K5 Ni2 O6 in Immm | r²SCAN | mass density 2.96 g cm⁻³ | energy above the convex hull of competing phases 68 meV atom⁻¹ | cohesive energy (E_coh) 3.62 eV/atom
Ce2ReIr3 in P63/mmc | GGA-PBE | formation energy from the elements -0.61 eV/atom
Ir5 La3 Si1 in P-3m1 | GGA-PBE | shear modulus 49 GPa | modulus of elasticity in tension 133 GPa
Cr1 K6 Sb1 Te3 in P63mc | r²SCANh | formation energy from the elements -0.93 eV/atom
Ga1 Mn3 Ni1 Zn1 in P3m1 | GGA-PBE | formation energy from the elements 0.01 eV/atom
diaspore (AlO(OH)) in Pnma | HSE | calculated minimum direct band gap 7.74 eV
Bi1 Cd2 O6 V1 in Cmc21 | r²SCAN | calculated bandgap 2.76 eV; vs observed: band gap = 2.78 eV (powder, 295 K, diffuse reflectance)
Fe1 Ni1 Si2 in P21, no spin | r²SCAN | shear modulus 128 GPa | modulus of elasticity in tension 324 GPa
Ag2 Sn1 Te2 in P-3m1 | HSEsol | formation energy from the elements -0.18 eV/atom
Co2 Cs3 O5 in P212121 | r²SCAN+U | formation energy from the elements -1.33 eV/atom
Co1 S1 Sc1 in Pnma | r²SCAN | net magnetization 0.00 Bohr magnetons per atom
KNaF2 in Fd-3m | r²SCAN | mass density 2.72 g cm⁻³ | energy above the convex hull of competing phases 39 meV atom⁻¹ | cohesive energy (E_coh) 3.82 eV/atom